Calculated properties

rev-vdW-DF2 predicts that a (010)-oriented surface of Al2GaRhSc3Sn2 (No. 38) (d_slab = 17.9 Å) has a work function of 3.85 eV.
r²SCAN predicts that ZrSnS4 (zirconium tin sulfide) (No. 74) has a computed band gap of 0.68 eV.
HSE06 gives the (100) surface of Sc4CNO2 (I4/mmm) (9.0 Å film) a density of states within about 0.2 eV of the Fermi level of 0.141 states/eV per atom.
PET-MAD-S 1.6 (machine-learned potential) gives a (010)-oriented surface of Fr2Tl3I5 (francium thallium iodide) (No. 12) (d_slab = 7.6 Å) a surface energy of 0.17 J/m2.
PBEsol+D3(BJ) predicts that a (100)-oriented surface of Ba-Ga-Al compound BaGaAl (No. 129) (d_slab = 11.1 Å) (remark: doubtful: it includes the strain energy of another functional's geometry) has a surface energy of 1.05 J/m2.
PBEsol gives a Ca substitutional on Sr (site 1 of 2) in Sb5Sr8Te (No. 82) (1 of 16 replaced) a density of states within about 0.4 eV of the Fermi level of 0.543 states/eV per atom.
HSE06 gives a neutral S vacancy (site 2 of 4) in a sheet of SnPt3S8 (36-atom cell) (remark: doubtful) an ionization energy of 6.29 eV.
SOGGA11 predicts that neutral H at an interstitial site in Ge4Si4Ti3V (No. 5) (36-atom host supercell, chemical potentials taken from the elemental phases) (remark: doubtful: it includes the strain energy of another functional's geometry) has a formation energy of 0.81 eV.
r2SCAN+D3(BJ)-ATM gives the neutral vanadium vacancy in magnesium pyrovanadate (Mg2V2O7) (No. 15) (44-atom simulation cell) a net spin moment of the cell of 1 μB and a largest spin moment on one atom of 0.349 μB.
r²SCAN predicts that the (001) surface of Ti8Ir2Ga (C2/m) (11.9 Å film) has a work function of 3.50 eV.
r²SCAN predicts that ditantalum silicide (Ta2Si) (No. 62) has a formation energy of -0.58 eV/atom. Measurements on Ta2Si (I4/mcm) find a formation enthalpy of -0.424 eV/atom (298 K).
SevenNet-0 (machine-learned potential) predicts that the Sr-Ag-Bi compound SrAgBi (No. 166) has a volume of 30.8 Å³/atom. As measured, SrAgBi (P63/mmc) has a volume of 29.10 Å³/atom (diffraction).